{"formula": "NiFe2O4", "sg": "P4122", "case": "temperature: 300", "observed": "NiFe2O4 (Fd-3m): thermal conductivity 12.3 W/(m K) (polycrystal, 93.3% dense, 300 K, laser flash diffusivity)", "xc": "Boltzmann equation in the hybrid HSE06", "remark": "without scattering by spins", "κl,avg (HSE06, T = 300 K) [W/m-K]": 25.17, "lowest directional lattice thermal conductivity at 300 K from the Boltzmann transport equation with HSE06 [W/m-K]": 24.59, "κL anisotropy (max/min) at 300 K from the HSE06 phonon BTE": 1.07}